CsCl-type GaRh by r²SCAN+SOC => calculated bandgap energy 0.00 eV
α-Sn (Fd-3m), -2% uniaxial strain along [111] by r2SCAN => calculated bandgap energy 0.00 eV [measured: unstrained Sn (α, Fd-3m): band gap = 0.0 eV (300 K)]
O3-NaRhO2 (R-3m) by PBE => calculated bandgap energy 1.19 eV [measured: band gap = 1.8 eV (298 K, UV-vis diffuse reflectance)]
BaHI (P4/nmm, no. 129), in the unit cell of BaFI by PBE => calculated bandgap energy 2.86 eV
half-Heusler LuPtSb (F-43m) by HSE03 => calculated bandgap energy 0.44 eV
B1 KF, +2% biaxial strain parallel to (001), zero out-of-plane strain by PBEsol+D3(BJ) => calculated bandgap energy 6.13 eV [measured: unstrained KF (Fm-3m): band gap = 10.9 eV]
AlInSb₂ (P4̄m2, no. 115), under biaxial strain of -2.25% in the (001) plane by HSE06 => calculated bandgap energy 1.30 eV
AlB₂N₂P (I4̄m2, no. 119), under biaxial strain of -1.2% in the (001) plane by PBE => calculated bandgap energy 1.03 eV